First-principles data

With LDA, we obtain for YSbO2S (P3m1) a calculated minimum direct band gap of 2.480 eV.

With PBEsol, we obtain for BrF₂Rb (P6₃/mmc, hexagonal) a static ε_r of 5.2.

With HSE06+D3(BJ), we obtain for GeSe₄Sn (C2/m, monoclinic) (under biaxial strain of -0.75% in the (100) plane) a calculated energy gap of 0.76 eV.

With PBEsol, we obtain for Pt₂S₂SeTe₅Zr₂ (Cm, monoclinic) a V/N of 24.1 Å3/atom.

With r²SCAN, we obtain for Li₃Sn (Fm3̄m, cubic) (at 3 GPa) (remark: without LO-TO splitting) a highest Γ-point phonon frequency of 394 cm^-1.

With r²SCAN, we obtain for AuCs₂H₆In (Cm, monoclinic) a m_h* (harmonic average over directions) of 1.497 m_e, a VRH shear modulus G of 4.33 GPa, a polycrystalline Young's modulus (Hill) of 11.26 GPa, a Poisson's ratio (Hill) of 0.300 and an aggregate compressional wave velocity V_P of 1.853 km s⁻¹.

Calculations on rock-salt CdS (Fm-3m) (-0.5% biaxial strain in the (110) plane) with HISS yield a calculated minimum direct band gap of 3.490 eV, an E(ε) − E(0) of 0.469 meV/atom and a mean in-plane stress (negative in compression) of -0.753 GPa. In the lab, unstrained CdS (P63mc) shows a band gap of 2.42 eV (bulk).

Calculations on SiZr (P2₁/m, monoclinic) with PET-MAD-S 1.6 (machine-learned potential) yield a V/N of 17.7 Å3/atom. In the lab, SiZr (Cmcm) shows a volume of 17.49 Å³/atom (diffraction).

Calculations on AgAlSe₂ (R3̄m, rhombohedral) with LDA yield a ΔH_f of -0.52 eV per atom.

With r²SCAN+rVV10, we obtain for FeRuSnZr (F4̄3m, cubic) a ΔH_f of -0.35 eV per atom.

Calculations on SrLaZn2Si2 (P-3m1) with PBEsol yield a VRH shear modulus G of 48.75 GPa, a polycrystalline Young's modulus (Hill) of 117.7 GPa, a stiffness matrix element C11 of 156.9 GPa, a stiffness matrix element C12 of 31.30 GPa, a stiffness matrix element C13 of 36.90 GPa and a stiffness matrix element C33 of 93.30 GPa.

With SG4, we obtain for AlIn₂N₃ (P3̄m1, trigonal) (under biaxial strain of -0.8% in the (0001) plane) a V/N of 11.0 Å3/atom.

Calculations on tetragonal HfO₂ (+1% axial strain in the [110] direction) with r²SCAN yield a mean lateral strain ε_lat of -0.198 %.

Calculations on Au₂Cs₂Te₄Th (C2/m, monoclinic) with PBEsol (remark: doubtful) yield a m_h* (harmonic average over directions) of 0.357 m_e.

With HISS+SOC, we obtain for Au₃Pt (C2/m, monoclinic) (under biaxial strain of -1.2% in the (001) plane) a calculated energy gap of 0.00 eV.

Calculations on Al₂LuMgPt₂ (P3̄m1, trigonal) with MACE-MPA-0 (machine-learned potential) yield a lowest q = 0 optical phonon frequency ν_opt (minus sign if imaginary) of 66.85 cm^-1.

With PBEsol+DMFT, we obtain for CoSiTl (P2₁/m, monoclinic) a largest local d moment surviving at long times in the paramagnet of 0.130 Bohr magnetons, a max. instantaneous d moment of 1.348 Bohr magnetons and an effective mass enhancement of 1.237.

With r²SCAN, we obtain for Ag2Al3 (P-3m1) a lowest q = 0 optical phonon frequency ν_opt (minus sign if imaginary) of 69.96 cm^-1.

Calculations on AgCuF₆ (P312, trigonal) (+3.6% [112̄0]/[11̄00] shear strain) with PBEsol+SOC yield a net magnetic moment μ of 0.00 Bohr magnetons per atom.

With HISS, we obtain for YRh2Sn (I4/mmm) a K_0 of 158 GPa.

With r²SCAN+D3(BJ), we obtain for GeRu₄Zr₃ (Im3̄m, cubic) a density of electronic states g(E) within roughly 0.4 eV on either side of the Fermi level of 0.197 states/eV per atom and a mixing enthalpy with respect to Pm3̄m RuGe and Pm3̄m RuZr of -69.26 meV/atom.

Calculations on AgBO₄Pb (I4̄, tetragonal) with PBEsol yield a ΔH_f of -1.22 eV per atom.

Calculations on normal spinel Al₂MgO₄ (-2.4% equibiaxial strain in (111), other strain components zero) with SCAN0 yield a calculated energy gap of 8.85 eV.

With r²SCAN, we obtain for YPd2Ge2 (I4/mmm) a lattice parameter a of 4.242 angstrom, a lattice parameter c of 10.12 angstrom, a D_calc of 8.154 g/cc and a mean nearest-neighbour (NN) spacing of 2.615 angstrom.

Calculations on NiTi (P2₁/m, monoclinic) with PET-OMAD-S (machine-learned potential) (remark: without LO-TO splitting) yield a highest Γ-point phonon frequency of 257 cm^-1.

Calculations on GaRu₃Sc₂ (Cmmm, orthorhombic) (with the lattice vectors of Sc₂Ru₃Sn) with r²SCAN yield a λ of 0.496 and an electron mean free path λ (300 K) of 4.845 nm.

With PET-MAD-S 1.6 (machine-learned potential), we obtain for Al₂As₃In₂N (P3m1, trigonal) a ΔH_f of -0.30 eV per atom.

Calculations on Cu2SnSb (R3m) (on the lattice of Au2SnSb) with PBEsol yield a basal-plane ρλ of 10.37 10⁻¹⁶ Ω m² and a ρ_0 × λ (∥ c) of 10.07 10⁻¹⁶ Ω m².

Calculations on Cl₃CsLi₂ (P4̄m2, tetragonal) with PBEsol yield a highest zone-center phonon frequency of the computed cell of 394.9 cm^-1.

Calculations on HfPt₂ (I4/mmm, tetragonal) with PBEsol yield a K_0 of 215 GPa.

Calculations on MgPb₂SnTe₄ (P4mm, tetragonal) with PBEsol yield a stiffness matrix element C44 of 14.82 GPa, a Poisson's ratio (Hill) of 0.256, an aggregate compressional wave velocity V_P of 3.379 km s⁻¹, a transverse sound velocity v_t of the polycrystalline aggregate of 1.937 km s⁻¹ and a Debye temperature (elastic) of 203.5 K.

Calculations on InN₄Sc₂Y (P4̄2m, tetragonal) with r²SCAN yield a D_calc of 4.647 g/cc, a mean nearest-neighbour (NN) spacing of 2.140 angstrom, a lattice parameter a of 4.977 angstrom, a lattice parameter c of 5.043 angstrom, a mean bond length at the Sc site for 4-fold coordination of 2.114 angstrom and a mean bond length at the In site for 4-fold coordination of 2.196 angstrom.